First-principles data

Compound; Space group; Case; observed; Functional; Remark; Result
Ac4N2O2BrCl; C222; -; -; SevenNet-0 (machine-learned potential); -; volume 24.5 Å³/atom
VPd2Au intermetallic; P4/mmm; uniaxial [100] strain of +1.5%; -; GGA-PBEsol; -; calculated band gap 0.00 eV
Sr2OTe; P4/nmm; -; -; HSE; -; calculated band gap 2.84 eV
LuTaO4; I-4m2; -; -; SCAN; -; formation energy -3.46 eV/atom
LaScPt2Zn intermetallic; I-4m2; in the unit cell of SrScPt2Zn; -; r²SCAN; -; resistivity times mean free path, ρλ (along c) 17.44 10⁻¹⁶ Ω m²
NaNCO; R-3; -; -; r²SCAN; -; volume 17.8 Å³/atom
CuAl5; P-3m1; -; -; r²SCAN; without LO-TO splitting; highest zone-center phonon 333 cm-1
MnP-type PtGe; Pnma; +3% biaxial strain in the (001) plane; unstrained PtGe (Pnma): volume = 16.14 Å³/atom (diffraction); mBEEF; -; volume 16.4 Å³/atom
KNa2TlBrCl3; Pm; under biaxial strain of +1.5% in the (001) plane; -; LDA; -; calculated smallest direct gap 3.520 eV
calcium metaniobate (CaNb2O6); C2/m; under biaxial strain of +1% in the (001) plane; -; HSE; -; "calculated smallest direct gap 5.329 eV; energy relative to the unstrained cell 1.941 meV/atom; mean in-plane stress, positive in tension 2.256 GPa"
HfNb2Mo3 intermetallic; Amm2; -; -; GGA-PBEsol; -; resistivity at 300 K 12.7 μΩ cm
niobium vanadium silicide (Nb2VSi2); P4/mbm; -; -; GGA-PBEsol; -; calculated band gap 0.00 eV